Computed values

Formula, Symmetry, Case, measured, Method, Remark, Result
Ag2GeS3, Cmc21, -, "smallest direct gap = 2.13 eV (powder, UV-vis diffuse reflectance)", hybrid DFT (HSE06), -, theoretical smallest direct gap 1.688 eV
Al2GaAs3, #157, -, -, DFT (PBEsol), -, volume 22.8 Å³/atom
CaInVF6, P312, -2.25% uniaxial strain along [0001], -, DFT (PBEsol), doubtful: the cell isn't fully relaxed, lowest optical phonon at the zone centre (negative if imaginary) 33.02 cm⁻¹
Sb2S2Se, R-3m, -, -, DFT (LDA), -, volume 23.6 Å³/atom
In2Rh, #225, on the lattice of AuIn2, -, HISS, -, theoretical band gap 0.00 eV
chalcopyrite zinc silicon nitride, -, +2% biaxial strain in the (110) plane, -, PET-OMat-S (machine-learned potential), -, lowest optical phonon at the zone centre (negative if imaginary) 160.8 cm⁻¹
Cu3Co3La3Ca2Li, #5, -, -, r²SCAN+rVV10, -, density of states within about 0.4 eV of the Fermi level 0.656 states/eV per atom; energy of mixing from CaLaCoCu and LiLaCoCu in the Amm2 structure 10.89 meV/atom
galena (PbS), Fm-3m, -1% biaxial strain in the (111) plane, unstrained PbS (Fm-3m): volume = 26.15 Å³/atom (diffraction), DFT (r2SCAN), -, volume 26.4 Å³/atom